BaAgAuGeS4 [C2, #5], absolute temperature 300 K
functional: r2SCAN+rVV10
lattice thermal conductivity κL: 0.94 W/m·K
isotopically pure lattice thermal conductivity: 0.95 W/m·K
phonon thermal conductivity κph in grains of size 100 nm: 0.70 W/m·K
lattice heat diffusivity: 0.59 mm²/s
isochoric heat capacity per unit volume: 1.59 MJ/(m³ K)
mode-heat-capacity-weighted average anharmonic linewidth as a percentage of frequency: 4.5

Al2SbAs [P-4m2], at 600 K
functional: r2SCAN+rVV10
lattice thermal conductivity (κl) along [100]: 22 W/m·K
lattice thermal conductivity along [010]: 22 W/m·K
lattice thermal conductivity along the c axis: 18 W/m·K

LiBaAs [P-6m2, #187], absolute temperature 600 K
functional: r2SCAN+rVV10
lattice thermal conductivity κL: 1.8 W/m·K
isotopically pure lattice thermal conductivity: 1.8 W/m·K
phonon thermal conductivity κph in grains of size 100 nm: 1.4 W/m·K
lattice heat diffusivity: 1.2 mm²/s
isochoric heat capacity per unit volume: 1.51 MJ/(m³ K)
mode-heat-capacity-weighted average anharmonic linewidth as a percentage of frequency: 3.5

VRhAs [Pnma], at 300 K
functional: r²SCAN
lattice thermal conductivity κL: 7.9 W/m·K
isotopically pure lattice thermal conductivity: 7.9 W/m·K
phonon thermal conductivity κph in grains of size 100 nm: 5.2 W/m·K
lattice heat diffusivity: 3.0 mm²/s
isochoric heat capacity per unit volume: 2.61 MJ/(m³ K)
mode-heat-capacity-weighted average anharmonic linewidth as a percentage of frequency: 0.81

niobium triselenide (NbSe3) [P21/m, #11], absolute temperature 600 K
functional: r2SCAN+rVV10
remark: metallic, and in good metals electrons carry most of the heat; by PBEsol, their part is 2.9 W/(m K) at 300 K; the lattice part leaves out scattering by electrons, so may be too high
lattice thermal conductivity (κl) along [100]: 0.62 W/m·K
lattice thermal conductivity along [010]: 4.3 W/m·K
lattice thermal conductivity along the c axis: 1.1 W/m·K

InSbSe4 [P2/m, #10], absolute temperature 300 K
functional: r2SCAN+rVV10
lattice thermal conductivity κL: 4.4 W/m·K
isotopically pure lattice thermal conductivity: 4.4 W/m·K
phonon thermal conductivity κph in grains of size 100 nm: 3.1 W/m·K
lattice heat diffusivity: 2.9 mm²/s
isochoric heat capacity per unit volume: 1.53 MJ/(m³ K)
mode-heat-capacity-weighted average anharmonic linewidth as a percentage of frequency: 2.0

Na2[B(OH)4]Cl [P4/nmm], at 300 K
functional: r²SCAN
lattice thermal conductivity (κl) along [100]: 3.0 W/m·K
lattice thermal conductivity along [010]: 3.0 W/m·K
lattice thermal conductivity along the c axis: 2.8 W/m·K

BaCa2Y6O12 [P-6, #174], absolute temperature 300 K
functional: r²SCAN
lattice thermal conductivity (κl) along [100]: 2.3 W/m·K
lattice thermal conductivity along [010]: 2.3 W/m·K
lattice thermal conductivity along the c axis: 5.5 W/m·K

PdO2 [P63mc], at 300 K
functional: r2SCAN+rVV10
lattice thermal conductivity κL: 200 W/m·K
isotopically pure lattice thermal conductivity: 250 W/m·K
phonon thermal conductivity κph in grains of size 100 nm: 69 W/m·K
lattice heat diffusivity: 77 mm²/s
isochoric heat capacity per unit volume: 2.59 MJ/(m³ K)
mode-heat-capacity-weighted average anharmonic linewidth as a percentage of frequency: 0.19

3R-silver iron oxide, absolute temperature 300 K
functional: r2SCAN+U
lattice thermal conductivity (κl) along [100]: 17 W/m·K
lattice thermal conductivity along [010]: 17 W/m·K
lattice thermal conductivity along the c axis: 27 W/m·K

Ba2CaCr2O6 [I4/mmm, #139], absolute temperature 600 K
functional: r2SCAN+U
lattice thermal conductivity κL: 3.1 W/m·K
isotopically pure lattice thermal conductivity: 3.1 W/m·K
phonon thermal conductivity κph in grains of size 100 nm: 2.6 W/m·K
lattice heat diffusivity: 1.1 mm²/s
isochoric heat capacity per unit volume: 2.78 MJ/(m³ K)
mode-heat-capacity-weighted average anharmonic linewidth as a percentage of frequency: 4.2

Al2Ge2O7 [C2/c, #15], absolute temperature 300 K
functional: r²SCAN
lattice thermal conductivity κL: 12 W/m·K
isotopically pure lattice thermal conductivity: 12 W/m·K
phonon thermal conductivity κph in grains of size 100 nm: 6.4 W/m·K
lattice heat diffusivity: 5.0 mm²/s
isochoric heat capacity per unit volume: 2.42 MJ/(m³ K)
mode-heat-capacity-weighted average anharmonic linewidth as a percentage of frequency: 1.3

PdVF6 [P-1, #2], absolute temperature 600 K
functional: r2SCAN+U
lattice thermal conductivity (κl) along [100]: 2.5 W/m·K
lattice thermal conductivity along [010]: 2.5 W/m·K
lattice thermal conductivity along the c axis: 3.0 W/m·K

LaAlO3 [Cmcm], at 300 K
functional: r²SCAN
lattice thermal conductivity (κl) along [100]: 3.2 W/m·K
lattice thermal conductivity along [010]: 3.6 W/m·K
lattice thermal conductivity along the c axis: 4.8 W/m·K
experiment: LaAlO3 (R-3c): thermal conductivity = 9 W/(m K) (295 K)

LaMnO4 [I41/amd, #141], absolute temperature 600 K
functional: r2SCAN+U
lattice thermal conductivity κL: 4.0 W/m·K
isotopically pure lattice thermal conductivity: 4.0 W/m·K
phonon thermal conductivity κph in grains of size 100 nm: 3.3 W/m·K
lattice heat diffusivity: 1.6 mm²/s
isochoric heat capacity per unit volume: 2.56 MJ/(m³ K)
mode-heat-capacity-weighted average anharmonic linewidth as a percentage of frequency: 4.2

Sr4OBr6 [P63mc, #186], absolute temperature 300 K
functional: r2SCAN+rVV10
lattice thermal conductivity (κl) along [100]: 0.82 W/m·K
lattice thermal conductivity along [010]: 0.82 W/m·K
lattice thermal conductivity along the c axis: 0.86 W/m·K

AgCu2TaSe4 [P-42m, #111], absolute temperature 300 K
functional: r2SCAN+rVV10
lattice thermal conductivity (κl) along [100]: 4.6 W/m·K
lattice thermal conductivity along [010]: 4.6 W/m·K
lattice thermal conductivity along the c axis: 3.0 W/m·K

Fe2BP3O12 [P63/m, #176], absolute temperature 300 K
functional: r2SCAN+U
lattice thermal conductivity (κl) along [100]: 5.9 W/m·K
lattice thermal conductivity along [010]: 5.9 W/m·K
lattice thermal conductivity along the c axis: 5.8 W/m·K

CuMg2(PO4)2 [P-1], at 300 K
functional: r²SCAN
lattice thermal conductivity κL: 12 W/m·K
isotopically pure lattice thermal conductivity: 12 W/m·K
phonon thermal conductivity κph in grains of size 100 nm: 7.7 W/m·K
lattice heat diffusivity: 5.0 mm²/s
isochoric heat capacity per unit volume: 2.45 MJ/(m³ K)
mode-heat-capacity-weighted average anharmonic linewidth as a percentage of frequency: 1.2

BiMnS2Br [C2/m], at 300 K
functional: r²SCAN
lattice thermal conductivity (κl) along [100]: 0.88 W/m·K
lattice thermal conductivity along [010]: 1.8 W/m·K
lattice thermal conductivity along the c axis: 0.90 W/m·K

Mg2VF6 [P42/mnm, #136], absolute temperature 300 K
functional: r2SCAN+U
lattice thermal conductivity (κl) along [100]: 13 W/m·K
lattice thermal conductivity along [010]: 13 W/m·K
lattice thermal conductivity along the c axis: 17 W/m·K

farringtonite-type Co3(PO4)2 [P21/c], at 600 K
functional: r2SCAN+U
lattice thermal conductivity κL: 2.0 W/m·K
isotopically pure lattice thermal conductivity: 2.0 W/m·K
phonon thermal conductivity κph in grains of size 100 nm: 1.8 W/m·K
lattice heat diffusivity: 0.70 mm²/s
isochoric heat capacity per unit volume: 2.94 MJ/(m³ K)
mode-heat-capacity-weighted average anharmonic linewidth as a percentage of frequency: 4.8

SrGe2P2 [P42mc], at 600 K
functional: r²SCAN
lattice thermal conductivity κL: 0.82 W/m·K
isotopically pure lattice thermal conductivity: 0.82 W/m·K
phonon thermal conductivity κph in grains of size 100 nm: 0.70 W/m·K
lattice heat diffusivity: 0.48 mm²/s
isochoric heat capacity per unit volume: 1.71 MJ/(m³ K)
mode-heat-capacity-weighted average anharmonic linewidth as a percentage of frequency: 6.2

Sm2O2Te [I4/mmm], at 300 K
functional: r²SCAN
lattice thermal conductivity κL: 6.1 W/m·K
isotopically pure lattice thermal conductivity: 6.2 W/m·K
phonon thermal conductivity κph in grains of size 100 nm: 4.8 W/m·K
lattice heat diffusivity: 3.5 mm²/s
isochoric heat capacity per unit volume: 1.76 MJ/(m³ K)
mode-heat-capacity-weighted average anharmonic linewidth as a percentage of frequency: 1.6